NiAs-type molybdenum mononitride, +1% biaxial strain in the (0001) plane by PBE+rVV10L → density of states within about 0.2 eV of the Fermi level 0.486 states/eV per atom, mean Fermi velocity 6.799 10⁵ m/s, energy relative to the unstrained cell 3.867 meV/atom, mean in-plane stress, positive in tension 6.428 GPa
β-Ti3Au (Pm-3n), +1.6% biaxial strain in the (001) plane by PBEsol → density of states within about 0.2 eV of the Fermi level 0.996 states/eV per atom, energy relative to the unstrained cell 6.773 meV/atom, mean in-plane stress, positive in tension 4.581 GPa
InGaNAs (P3m1), +0.5% biaxial strain in the (11-20) plane by r2SCAN → density of states within about 0.2 eV of the Fermi level 0.083 states/eV per atom, energy relative to the unstrained cell 0.509 meV/atom, mean in-plane stress, positive in tension 0.906 GPa
MoGeSi (Cmcm), +1% biaxial strain in the (010) plane by PBE (remark: doubtful) → density of states within about 0.2 eV of the Fermi level 0.132 states/eV per atom
Mn2TlS2 (I4/mmm) by rev-vdW-DF2 → density of states within about 0.2 eV of the Fermi level 0.796 states/eV per atom, spin polarisation near the Fermi level -37.26 %, largest spin moment on one atom 0.806 μB
B2 nickel monoaluminide by PBE → density of states within about 0.2 eV of the Fermi level 0.425 states/eV per atom, shear modulus (Hill average) 71.68 GPa, Young's modulus (Hill average) 186.9 GPa, elastic constant C11 204.4 GPa, elastic constant C12 136.1 GPa, elastic constant C44 117.2 GPa; vs experiment: shear modulus 76 GPa, Young's modulus 195 GPa (single crystal, scanning acoustic microscopy and depth-sensing indentation), C11 199 GPa, C12 143.2 GPa (single crystal), C44 112.1 GPa (single crystal)
NbMoSe3Te (P3m1) by rev-vdW-DF2 → density of states within about 0.2 eV of the Fermi level 0.506 states/eV per atom
tetrairon nitride (Pm-3m) by r2SCAN → density of states within about 0.2 eV of the Fermi level 0.576 states/eV per atom, spin polarisation near the Fermi level -64.37 %, largest spin moment on one atom 3.020 μB; vs experiment: ordered moment 2 μB (for Fe, face-centre site)
Au2SiP2 (Cmcm), at 4.5 GPa by r2SCAN → density of states within about 0.2 eV of the Fermi level 0.310 states/eV per atom
Sn3Ge3Si2 (P3m1), +0.5% biaxial strain in the (11-20) plane by PBEsol → density of states within about 0.2 eV of the Fermi level 0.078 states/eV per atom, energy relative to the unstrained cell 0.443 meV/atom, mean in-plane stress, positive in tension 0.620 GPa
Fe2Co4GePb (P4/mmm) by PBE → density of states within about 0.2 eV of the Fermi level 0.705 states/eV per atom, spin polarisation near the Fermi level -34.57 %, largest spin moment on one atom 2.803 μB
InAlP2 (R-3m) by LDA → density of states within about 0.2 eV of the Fermi level 0.480 states/eV per atom, mean Fermi velocity 5.949 10⁵ m/s
TiMoRu2 (P4/mmm) by r2SCAN → density of states within about 0.2 eV of the Fermi level 0.702 states/eV per atom, mean Fermi velocity 4.570 10⁵ m/s
CoPd (P-6m2) by PBE → density of states within about 0.2 eV of the Fermi level 0.984 states/eV per atom, mean Fermi velocity 3.455 10⁵ m/s, spin polarisation near the Fermi level -74.10 %, largest spin moment on one atom 1.898 μB; vs experiment: CoPd (phase not stated): ordered moment 2 μB (for Co, neutron diffraction)
HfSTe (P63mc) by PBE (remark: doubtful) → density of states within about 0.2 eV of the Fermi level 0.226 states/eV per atom
RuAg (Cmmm), at 6 GPa by AM05 → density of states within about 0.2 eV of the Fermi level 1.413 states/eV per atom, mean Fermi velocity 3.514 10⁵ m/s, largest spin moment on one atom 0.000 μB